According to r²SCAN, Ca2PdH4 (No. 139) has a cell parameter a of 3.547 Å, a lattice constant c of 13.80 Å, a theoretical density of 3.647 g/cm3 and a mean nearest-neighbour distance of 1.987 Å.
According to r²SCAN, half-Heusler TiIrSb (No. 216) has a cell parameter a of 6.139 Å, a theoretical density of 10.39 g/cm3, a mean nearest-neighbour distance of 2.658 Å, a shortest Ti–neighbor distance in the first coordination shell of 2.658 Å and a distance from Ti to its farthest first-shell neighbor of 2.658 Å.
At the rVV10 level, Sn2S2SeTe (P3m1) shows a cell parameter a of 3.885 Å, a lattice constant c of 12.28 Å, a theoretical density of 5.257 g/cm3 and a mean nearest-neighbour distance of 2.742 Å.
When WAlO4 (C2/m) is measured, a = 9.069, b = 5.705, c = 4.541 Å (X-ray diffraction, on the paper's own axes). When unstrained WAlO4 (C2/m) is measured, the density is 7.69 g/cm³ (single crystal). According to HSE, WAlO4 (No. 12) (-1% biaxial strain in the (010) plane) has a cell parameter a of 9.005 Å, a cell length b of 5.743 Å, a lattice constant c of 4.507 Å, a theoretical density of 7.838 g/cm3, a mean nearest-neighbour distance of 1.880 Å and a shortest W–neighbor distance in the first coordination shell of 1.886 Å.